First-principles data

Task: estimate the vdW-DF-cx result for rhombohedral MgCN2 (R-3m) (-2% uniaxial strain parallel to [0001]).
Answer: electron effective mass 0.96 m_e

Q: What does DFT (r2SCAN) give for hexagonal TiN (titanium nitride) (P-6m2)?
A: The volume is 9.8 Å³/atom.
In experiments on TiN (Fm-3m), the volume is 9.49 Å³/atom (diffraction).

Task: estimate the WC result for SrMg2Sb2O8 (R-3) (+1.5% biaxial strain in the (0001) plane).
Answer: theoretical smallest direct gap 2.143 eV

Q: What does optB88-vdW give for rhombohedral Pt3CuGe6 (platinum copper germanide) (R-3m) (+2% uniaxial strain parallel to [0001])?
A: The density of states within about 0.2 eV of the Fermi level is 0.349 states/eV per atom.

Task: estimate the DFT (LDA) result for WRu8 (I4/mmm) (remark: doubtful: it includes the strain energy of another functional's geometry).
Answer: formation energy 0.10 eV/atom

Task: estimate the DFT-PBEsol result for hexagonal YPt2Al intermetallic (P63/mmc) (remark: without LO-TO splitting).
Answer: highest zone-center phonon 303 cm-1

Task: estimate the hybrid DFT (HSE06) result for tetragonal Rb2Sc2Bi2Te (rubidium scandium bismuth telluride) (I4/mmm) (same cell size and shape as Rb2Sc2Bi2Se).
Answer: theoretical band gap 0.00 eV

Q: What does DFT (r2SCAN) give for Mg5Y (P4/mmm)?
A: The density of states within about 0.2 eV of the Fermi level is 0.487 states/eV per atom.